First-principles data

Al<sub>2</sub>Co<sub>4</sub>CrFe [R-3m, rhombohedral]; r²SCAN; formation energy: -0.29 eV per atom
TiS3 [P21/m]; QSGW; QSGW direct band gap: 1.24 eV; vs experimental value: optical gap = 1.0 eV (rounded literature value)
inverse spinel zinc orthostannate [Imma, orthorhombic]; r²SCAN+rVV10; CBM effective mass: 0.25 m_0; vs experimental value: Zn2SnO4 (Fd-3m): electron mass = 0.23 m_e
N<sub>6</sub>ScTi<sub>4</sub> [Cmcm, orthorhombic], dilute Au dopant; r²SCAN; enthalpy of solution of Au substituting for Ti: 3.89 eV; solution energy of Au on the Ti site at saturation: 3.89 eV; misfit volume of substitutional gold on the titanium sublattice: 8.3 Å^3
GeHf<sub>3</sub>O<sub>8</sub> [I-42m, tetragonal]; r²SCAN+rVV10; theoretical E<sub>g</sub>: 5.20 eV
IrLaSc [P4/nmm, tetragonal]; r²SCAN+rVV10; modulus of rigidity: 10 GPa; modulus of elasticity in tension: 30 GPa
Mn<sub>4</sub>O<sub>9</sub>Ta<sub>2</sub> [P-3c1, trigonal]; r²SCAN+U; mass per unit volume: 6.84 g/cm³; energy above the convex hull of competing phases: -21 meV per atom; vs experimental value: density = 6.81 g/cm³ (hexagonal, Mn4Nb2O9 type, X-ray density)
Li4Sn3Se8 [C2/m], (100) surface; r²SCAN; surface energy: 0.32 J/m²
Ca<sub>7</sub>Se<sub>16</sub>Sn<sub>4</sub>Ti [C2/m, monoclinic]; HSEsol (remark: the magnetic order is undecided); site magnetic moment (max.): 0.79 Bohr magnetons; net magnetization: 0.00 T
NiGeAs [Pmn21], (110) surface; RPBE (remark: on (110), next to Ni); dissociative adsorption barrier of gas-phase H<sub>2</sub> (RPBE): 0.75 eV; H<sub>2</sub> dissociation TS energy (RPBE): 0.75 eV
Bi<sub>8</sub>Ca<sub>8</sub>Cl<sub>48</sub>CrK<sub>7</sub> [P1, triclinic]; HSEsol (remark: the magnetic order is undecided); site magnetic moment (max.): 4.15 Bohr magnetons; net magnetization: 0.03 T
As<sub>2</sub>BeGe [I-42d, tetragonal]; r²SCAN+rVV10; theoretical minimum direct band gap: 1.31 eV
Hf<sub>15</sub>O<sub>32</sub>Ti [Cm, monoclinic], (10-1) surface; r²SCAN; surface energy: 1.31 J/m²
Pt<sub>2</sub>Si<sub>3</sub> [P6<sub>3</sub>/mmc, hexagonal]; r²SCAN; mass per unit volume: 9.91 g/cm³; energy above the convex hull of competing phases: 17 meV per atom; cohesive energy: 5.61 eV per atom; electronic density of states at the Fermi level N(E<sub>F</sub>): 0.24 per eV per atom
niobium arsenide (NbAs) [P-6m2, hexagonal], (11-20) surface; r²SCAN; work function φ: 4.40 eV
OSc<sub>6</sub>Zr<sub>2</sub> [P-3m1, trigonal]; r²SCAN; γ (most stable face and termination): 1.38 J/m²; electron work function for the energetically most favorable surface orientation and termination: 3.75 eV